Computed values

| formula | space group | case | method | result | lab value |
|---|---|---|---|---|---|
| SnGeSi$_6$ | P$\bar{4}$2m, No. 111 | - | HSE06@PBE | computed E$_g$^dir 0.664 eV | - |
| MoWSe$_2$Te$_2$ | P3m1, No. 156 | - | rev-vdW-DF2 | mean atomic volume 23 A^3/atom | - |
| Al$_3$P$_2$As | Imm2, No. 44 | - | LDA | E$_{form}$ -0.6 eV per atom | - |
| 2H-WSe2 | P63/mmc | -2% biaxial strain in the (0001) plane | r2SCAN0 | computed E$_g$^dir 3.160 eV | unstrained WSe2 (P63/mmc): smallest direct gap = 1.62 eV (spectroscopic ellipsometry) |
| GaScN$_2$ | P4/mmm, No. 123 | - | PBE | mean atomic volume 11 A^3/atom | - |
| Ge$_3$Si$_3$N$_8$ | P$\bar{6}$, No. 174 | -0.75% biaxial strain in the (0001) plane | PBE | CBM effective mass 0.38 m_e | - |
| PtBaSi | P2$_1$3, No. 198 | - | rVV10 | computed VBM–CBM gap 0.0 eV | - |
| GePN$_3$ | Amm2, No. 38 | - | LDA | frequency of the lowest Γ-point optical mode (negative values denote imaginary frequencies) -108.7 cm⁻¹ | - |